formula & space group & case & observed & theory & result \\
\hline
brownmillerite barium indium oxide & - & - & volume = 16.97 Å³/atom (diffraction) & r2SCANh & atomic volume 16.9 Å3/atom \\
N$_{21}$Ti$_{16}$ & #12 & - & - & DFT-r2SCAN & enthalpy of formation -1.65 eV/atom \\
Ba$_{2}$NbO$_{6}$Zr & #148 & - & - & DD-r2SCANH with spin-orbit coupling & difference between the lowest direct and fundamental band gaps (E$_{dir}$ − E$_{g}$) in DD-r2SCANH 0.42 eV \\
CaLi$_{3}$N$_{4}$PSr & #4 & - & - & PBEsol ΔSCF, scaled to measurement & estimated lowest 4f→5d absorption energy of Ce³⁺ 1.83 eV \\
CuHfKS$_{3}$ & #63 & - & - & DFT-r2SCAN & atomic volume 21.3 Å3/atom \\
GaVZn$_{2}$ & #123 & - & - & DFT-r2SCAN & atomic volume 13.9 Å3/atom \\
NbZnAl2 & P4/mmm & compare: mixture & - & DFT-PBEsol & volume calculated with the PBEsol functional 15.14 Å3/atom; PBEsol formation enthalpy ΔH$_{f}$ at 0 K -0.293 eV/atom \\
BaBi$_{2}$PdRh & #11 & - & - & r2SCAN+rVV10 & compression modulus 81 GPa \\